First-principles data

DFT-PBEsol run on ferroelectric LN, +1% equibiaxial strain in (0001) finished: wavenumber of the lowest-lying optical phonon at the Brillouin zone centre (negative if imaginary) = 142.7 cm-1, average electronic part of the relative permittivity = 5.431, long-wavelength refractive index n_∞ averaged over polarisation directions = 2.330, birefringence Δn (n_e − n_o) = -0.055; vs experiment: unstrained LiNbO3 (R3c): electronic permittivity = 4.5 (single crystal, at 1060 nm, square of refractive index at 1.06 um), refractive index = 2.272 (single crystal, at 700 nm), size of the birefringence = 0.09 (single crystal, at 589 nm)
PET-OMAD-S (machine-learned potential) run on Sn2CGe in I-42d, no. 122 finished: cell volume per atom = 21.3 Å³ per atom
PET-OMat-S+D3(BJ) (machine-learned potential) run on wolframite-type ScTaO4 in P2/c, -2% uniaxial strain along [100] finished: strain energy per atom = 2.193 meV atom⁻¹, uniaxial stress (tension positive) = -2.934 GPa
WC run on CrMoRu in Imma finished: N(E) within ~0.4 eV of E_F = 0.792 states/eV per atom
revTPSS run on Cr3PtN in Pm-3m, no. 221 (remark: not the ground state; doubtful) finished: N(E) within ~0.2 eV of E_F = 1.424 states/eV per atom
hybrid DFT (HSE06) run on Ge5SSe2Te2 in R3m, no. 160 finished: heat of formation = -0.10 eV per atom
DFT (r2SCAN) run on In2VAsO8 in Amm2, no. 38 finished: highest Gamma-point phonon wavenumber of the calculated cell = 939.9 cm-1, mixing enthalpy with respect to Cmcm InVO4 and Cmcm InAsO4 = 2.493 meV atom⁻¹
SevenNet-0 (machine-learned potential) run on VPd3 in P4/mmm, no. 123 finished: highest Gamma-point phonon wavenumber of the calculated cell = 252.3 cm-1
PET-OMat-S+D3(BJ) (machine-learned potential) run on TiOsTe in F-43m, no. 216 finished: cell volume per atom = 18.9 Å³ per atom
hybrid DFT (HSE06) run on Rb2NaCaF6 in Fm-3m, no. 225 (remark: without LO-TO splitting) finished: highest optical phonon frequency at Γ = 393 cm-1
DFT (r2SCAN) run on MoRuIrO6 in P3m1 (remark: without LO-TO splitting) finished: highest optical phonon frequency at Γ = 622 cm-1
DFT (LDA) run on Ti2MoNi in Fm-3m, no. 225 finished: heat of formation = -0.32 eV per atom
SevenNet-l3i5 (machine-learned potential) run on rhombohedral potassium niobium oxide in R3m, no. 160 finished: cell volume per atom = 13.7 Å³ per atom; vs experiment: KNbO3 (P4mm): volume = 12.98 Å³/atom (diffraction)
BEEF-vdW run on Rb2CdZnSb2 in P-6m2 finished: bulk modulus B_0 = 20 GPa
hybrid DFT (HSE06) run on Ta2WCo in Fm-3m, no. 225, cell parameters taken from Ta2WRu finished: calculated energy band gap = 0.00 eV
DFT (LDA) run on HgHfI6 in R-3, no. 148 finished: CBM effective mass = 1.01 m0
DFT (r2SCAN) run on Al3As2Sb in P3m1, no. 156 finished: transverse elastic wave velocity in the polycrystal = 3.192 km s⁻¹, Debye temperature from elastic constants = 361.1 K
DFT-PBEsol run on Ti3IrCo2 in P4/mmm finished: bulk modulus B_0 = 199 GPa
DFT-PBEsol run on BeIn2SiN4 in I-42m, no. 121 finished: heat of formation = -0.53 eV per atom
TPSSh run on RbScO2 in P63/mmc, no. 194 finished: calculated energy band gap = 4.56 eV
CAM-B3LYP run on KGaSnS4 in I-4, no. 82, +1.5% equibiaxial strain in (001) finished: calculated energy band gap = 6.10 eV; vs experiment: unstrained KGaSnS4 (cubic, Pa-3): band gap = 2.1 eV
PET-OMat-S (machine-learned potential) run on Pd2AuAl3 in P4/mmm finished: wavenumber of the lowest-lying optical phonon at the Brillouin zone centre (negative if imaginary) = 46.02 cm-1
hybrid DFT (HSE06) run on AgPbBr3 in Pm, no. 6 finished: calculated minimum direct band gap = 3.376 eV
r²SCAN+D3(BJ) run on GaAl3B2P6 in P3m1, no. 156 finished: harmonic average of the effective mass of holes over crystal directions = 0.377 m0